Simulation summary

PET-OMat-S (machine-learned potential) predicts that La3Ac [Pm-3m] has a volume of 38.9 Å3/atom.
LDA gives a two-dimensional crystal of rhombohedral Sb$_2$Se$_3$ (2-layer-thick film) an ionization potential of 5.29 eV. In the lab, Sb2Se3 (orthorhombic, Pbnm setting, Pnma) shows an ionisation energy of 5.13 eV ((100) face, XPS valence band edge and secondary electron cut-off).
PBEsol gives Co substituting for Pd in PtPdSi2 [Pmn21] (12.5% Co) an average DOS within approximately ±0.4 eV of the Fermi level of 0.258 states/eV per atom.
PBEsol gives the (11-20) surface of BeTiCTe [R3m] (8.4 Å film) (remark: doubtful: the cells may differ in a second way, such as a distortion that only some of them made, so their differences needn't come from the stated change) a surface energy γ of -0.76 J/m².
LDA gives a (11$\bar{2}$0)-oriented surface of trigonal BeZnO$_2$ [P3m1] (4.5-Å-thick slab) an ionization potential of 6.56 eV.
PBEsol+D3(BJ) gives a two-dimensional crystal of trigonal In$_2$SeS [P3m1] (4-layer-thick film) (remark: doubtful) an electron affinity χ of 4.86 eV.
PBE gives the (100) surface of PdNiGe [P4/nmm] (9.1 Å film) a surface energy γ of 1.46 J/m².
PET-OMAD-S+D3(BJ) (machine-learned potential) gives BiSbSe2Te [R3m] a formation energy per atom of -0.24 eV per atom.
r²SCAN gives cubic Ag$_4$SO [P$\bar{4}$3m] a direction-averaged hole mass m$_h$ (harmonic mean) of 0.528 m_e, a C$_{11}$ of 64.97 GPa, a C$_{12}$ of 63.96 GPa and a C$_{44}$ of -1.77 GPa.
PBEsol gives Pb substituting for Ga in GaAlO3 [R-3] (1 in 8) a ΔE$_{sub}$ of 4.61 eV.
RPBE predicts that the (10-10) surface of HfN [P63/mmc] (8.1 Å film) has an average DOS within approximately ±0.2 eV of the Fermi level of 0.329 states/eV per atom.
GFN1-xTB (tight binding) gives a neutral Se antisite on the W site (Se$_{\mathrm{W}}$) (next to 4 S and 2 Se) in a sheet of W$_2$MoS$_4$Se$_2$ (27-atom supercell) a calculated max. energy gap near E$_F$ of 0.833 eV and a calculated HOMO-LUMO gap of 0.390 eV.